formula	space group	case	theory	remark	result	experiment
monoclinic H₂CdTiO₄	Pm	-	DFT-PBEsol	-	mean atomic volume 9.4 Å³/atom	-
HfVS₄	-	free-standing 2D crystal, at the lattice parameters of HfVSe₄	DFT (LDA)	-	electronic DOS in a window of about ±0.2 eV centered on the Fermi energy 0.612 states/eV per atom; spin polarization near the Fermi level 97.85 %; highest spin moment of any atom 1.069 μB	-
TiO₂-II	Pbcn	-	r2SCANh	-	computed band-gap energy 3.92 eV	TiO2 (Pbcn): band gap 3.18 eV (powder, nanostructure, valence-loss EELS and UV-VIS diffuse reflectance)
zinc-blende GaAs	F-43m	-3% uniaxial strain along [001]	MS2	-	frequency of the lowest Γ-point optical mode (negative values denote imaginary frequencies) 275.4 cm^-1	-
Sb₂S₃	-	free-standing 2D crystal, under an in-plane biaxial strain of -0.75%	DFT-PBEsol	-	ionization potential 5.35 eV	-
AlBNP	P-6m2	-2% biaxial strain in the (0001) plane	PBE+D3(BJ)	-	ε_⊥ (normal to the (0001) plane) -0.107 %	-
PbSiCSn	-	free-standing 2D crystal	PW91	-	electronic DOS in a window of about ±0.2 eV centered on the Fermi energy 0.251 states/eV per atom	-
ScYO3	R3c	-	mBJ	doubtful	harmonic average of the effective mass of holes over crystal directions 2.961 m₀	-